First-principles data

[GGA-PBEsol] GeSiO4 in Cmmm: minimum optical phonon frequency ω_min at the Γ point (imaginary modes negative) = 181.3 cm-1
[PBE0@PBE] ZrSnS2Se2 in P3m1, No. 156: computed E_gap = 2.0 eV
[GFN1-xTB (tight binding)] hexagonal close-packed Ir, biaxially strained by -2% in the (0001) plane: atomic volume = 15 Å³/atom [experiment: unstrained Ir (Fm-3m): volume = 14.15 Å³/atom (diffraction)]
[PET-OMAD-S (machine-learned potential)] Hf5NbN6 in P-3m1, No. 164, biaxially strained by +1% in the (0001) plane: atomic volume = 11 Å³/atom
[r²SCAN] Sn2Pb3Si3 in Cm, No. 8: atomic volume = 31 Å³/atom
[DFT-LDA] α-Co: near-Fermi-level density of states (DOS, window half-width ≈ 0.2 eV) = 0.947 states/eV per atom, ⟨vF⟩ = 3.403 10⁵ m/s, electron spin polarization in an energy window around EF = -36.37 %, largest on-site spin moment = 1.529 μ_B [experiment: ordered moment = 1.71 μB (powder, for Co)]
[MACE-MPA-0 (machine-learned potential)] beta-quartz SiO2, biaxially strained by -3% in the (10-10) plane: strain energy Es = 16.98 meV atom⁻¹, mean in-plane stress σ∥ (positive = tensile) = -6.498 GPa
[r²SCAN] InAlPSb in P-4m2, No. 115: atomic volume = 27 Å³/atom
[GGA-PBE] TaNb3C4 in C2/m, No. 12, at 4.5 GPa: atomic volume = 11 Å³/atom
[GGA-PBE] AgNiBiBr in R3m, No. 160, at 4.5 GPa: near-Fermi-level density of states (DOS, window half-width ≈ 0.2 eV) = 0.573 states/eV per atom, ⟨vF⟩ = 3.916 10⁵ m/s
[DFT-LDA] GeSi7 in P-43m, No. 215, biaxially strained by -0.75% in the (001) plane: atomic volume = 20 Å³/atom
[MS2] LuAuGe in P6_3mc, No. 186 (remark: doubtful): near-Fermi-level density of states (DOS, window half-width ≈ 0.2 eV) = 0.142 states/eV per atom